ScPb2NbO6 (Amm2, orthorhombic) was studied in rVV10, where its computed bandgap energy equals 2.8 eV. In experiments on ScPb2NbO6 (alloy, Pm-3m), the band gap is 3.2 eV (optical absorption edge). Within DFT (LDA), hexagonal-diamond Ge is found to have a GH of 47.39 GPa, a Hill-averaged Young's modulus of 115.5 GPa, an elastic stiffness constant C11 of 139.0 GPa, an elastic stiffness constant C12 of 37.18 GPa, an elastic stiffness constant C13 of 26.60 GPa and an elastic stiffness constant C33 of 157.7 GPa. As measured, Ge (Fd-3m) has a shear modulus of 54.8 GPa and a Young's modulus of 138 GPa.